Computed values

TiSi2N4 (P63/mmc); r2SCAN meta-GGA; computed band gap 1.75 eV
Hg10GdLiSe4S8 (P1); r2SCAN+rVV10; computed band gap 0.54 eV
CaAlSiN3 (CASN) (Cc); HSE06 hybrid DFT; computed band gap 4.73 eV [experiment: CaAlSiN3 (orthorhombic, Cmc21): band gap = 4.91 eV]
GeSi2 (I4_1/amd); r2SCAN meta-GGA; computed band gap 0.66 eV
PbSe2 (lead diselenide) (I4/mcm); r2SCAN+rVV10; computed band gap 0.00 eV
In3Ca2Sr2Na3O10 (C2/m); r2SCAN meta-GGA; computed band gap 3.22 eV
Ag2MoO4 (silver molybdate) (Fddd); HSE06 hybrid DFT; computed band gap 3.00 eV [experiment: Ag2MoO4 (Fd-3m): optical gap = 3.38 eV (the highest of five samples, the lowest being 3.30 eV, at an unstated temperature, by diffuse reflectance, on a powder)]
InAl4N5 (P21); HSE06 hybrid DFT; computed band gap 4.17 eV [experiment: Al0.8In0.2N (alloy, P63mc): band gap = 4.24 eV (film, along c, 300 K, spectroscopic ellipsometry)]
cubic scandium oxide; HSE06 hybrid DFT; computed band gap 5.70 eV [experiment: band gap = 6.0 eV (approximate)]
Na2HgTe (Fm-3m); DD-r2SCANH with spin-orbit coupling; computed band gap 1.34 eV
C14 Co2Mg; r2SCAN meta-GGA; computed band gap 0.00 eV
Nb4Ta10KS4 (P4/mmm); r2SCAN meta-GGA; computed band gap 0.00 eV
Rh2KSb2 (P4/nmm); r2SCAN+rVV10; computed band gap 0.00 eV
La3NTe3 (Pnma); r2SCAN meta-GGA; computed band gap 1.10 eV
SnIn7Sc7PbF48 (P1); r2SCAN0; computed band gap 6.26 eV
Li2CO3·H2O (P21/c); HSE06+D3; computed band gap 7.46 eV
SrNaSb (F-43m); HSE06 hybrid DFT; computed band gap 2.22 eV
RuOs3Al4Si2 (Amm2); r2SCAN meta-GGA; computed band gap 0.00 eV
Al2Au2Fe3 (I4/mmm); r2SCAN meta-GGA; computed band gap 0.00 eV
InCuSiS4 (I-4); HSE06 hybrid DFT; computed band gap 2.82 eV
Li2Ca2MgSn2Te6 (R-3m); HSE06 hybrid DFT; computed band gap 1.30 eV
Hf7Cu4S16 (R-3m); r2SCAN+rVV10; computed band gap 0.59 eV
Ta2Zn2LiF15 (P2/c); HSE06 hybrid DFT; computed band gap 6.64 eV
RaBa23Bi15O64N (R3m); r2SCAN meta-GGA; computed band gap 0.94 eV